Benchmark for P4Se5 (Pna21)

### Volume
| source | value | notes |
|---|---|---|
| expt. | 26.48 Å³/atom | diffraction |
| HSE06+D3 | 24.76 Å³/atom | calculated |
| r2SCAN+D4 | 26.99 Å³/atom | calculated |